Calculations on RbInO2 (space group R3m) (on the lattice of KInO2) with LDA (VWN) yield a theoretical band gap of 2.4 eV. Calculations on NaLa₂TaO₆ (space group P2₁/c) ((010) plane strained biaxially by -0.8%) with HSE12s+SOC yield a V/N of 14 Å³ per atom. With DFT (PBEsol), we obtain for Pt₂MgGa (space group P4/mmm) a compression modulus of 159 GPa. Calculations on YAu (space group Cmcm) with SevenNet-l3i5 (machine-learned potential) yield a V/N of 24 Å³ per atom. Experimentally, YAu (Pm-3m) has a volume of 22.54 Å³/atom (diffraction). Calculations on Pd₂MgCu₃ (space group P4/mmm) with HSE06 hybrid DFT (remark: without LO-TO splitting) yield a maximum zone-center phonon frequency (no LO-TO splitting) of 270 1/cm. With r2SCAN meta-GGA, we obtain for fluorite CeO₂ ((111) plane strained biaxially by +1%) (remark: without LO-TO splitting) a maximum zone-center phonon frequency (no LO-TO splitting) of 429 1/cm. When unstrained CeO2 (fluorite, Fm-3m) is measured, the highest zone-centre phonon is 465 cm⁻¹. With r2SCAN meta-GGA, we obtain for Mg₂Sn₃ (space group R-3m) (constrained to the Mg₂In₃ lattice) (remark: doubtful) an electronic DOS in a window of about ±0.2 eV centered on the Fermi energy of 0.468 states/eV per atom. With HISS, we obtain for Zr4AgAl3 (space group I4/mmm) an electronic DOS in a window of about ±0.2 eV centered on the Fermi energy of 0.637 states/eV per atom. With HSE06 hybrid DFT, we obtain for Ba₂GeO₄ (space group I4/mmm) an a of 3.982 Å, a unit-cell parameter c of 13.03 Å, a crystal density of 6.609 g/cm³, a mean nearest-neighbour (NN) spacing of 2.145 Å, a shortest O–neighbor distance in the first coordination shell of 1.861 Å and a maximum distance from O to its first-shell neighbors of 1.991 Å. When Ba2GeO4 (orthorhombic, Pnma) is measured, the density is 5.71 g/cm³. Calculations on CsRbZn₂As₂ (space group P-3m1) with PBEsol+D3(BJ) yield a theoretical minimum direct band gap of 0.500 eV. With DFT (PBEsol), we obtain for ScAuTe₂ (space group R-3m) a V/N of 31 Å³ per atom. With PET-OMat-S (machine-learned potential), we obtain for In₂Al₃Sb₅ (space group R3m) an E_form of -0.1 eV/atom. Calculations on Mg2Pb3S3Se2 (space group R-3m) with MACE-MPA-0 (machine-learned potential) (remark: without LO-TO splitting) yield a maximum zone-center phonon frequency (no LO-TO splitting) of 286 1/cm. With PET-OMat-S (machine-learned potential), we obtain for PdPtGe (space group P63mc) a Voigt–Reuss–Hill shear modulus of 46.51 GPa, a polycrystalline Young's modulus (Hill) of 126.5 GPa, a C11 of 243.0 GPa, a C12 of 151.6 GPa, a C13 of 122.0 GPa and a C33 of 151.4 GPa. With DFT (PBEsol), we obtain for Cs₂HgGeSe₄ (space group I-42m) (remark: without LO-TO splitting) a maximum zone-center phonon frequency (no LO-TO splitting) of 263 1/cm. With HSEsol, we obtain for CrB-type YGe ((001) plane strained biaxially by -1.6%) a V/N of 22 Å³ per atom. With r2SCAN+D3(BJ), we obtain for TeAsCl (space group P6₃mc) a V/N of 27 Å³ per atom. Calculations on AgAl3As2Se2 (space group P-4m2) with r2SCAN meta-GGA yield a V/N of 24 Å³ per atom. With DFT (PBEsol), we obtain for LaCo₂Ge₂ (space group I4/mmm) a V/N of 17 Å³ per atom. With HSE06 hybrid DFT, we obtain for CaPtGeSi₂ (space group I4mm) a V/N of 18 Å³ per atom. With DFT (PBEsol), we obtain for wurtzite CdS a V/N of 25 Å³ per atom. Measurements on it find a volume of 25.12 Å³/atom (diffraction). Calculations on LiZrPtGa (space group F-43m) with LAK yield a harmonic average of the effective mass of holes over crystal directions of 0.663 m_e. With DFT (PBEsol), we obtain for Rb₂CaCl₂I₂ (space group I4/mmm) ((001) plane strained biaxially by +1%) a V/N of 38 Å³ per atom. With N12-SX, we obtain for Na₂TlInBr₄ (space group P2/m) a theoretical minimum direct band gap of 3.535 eV.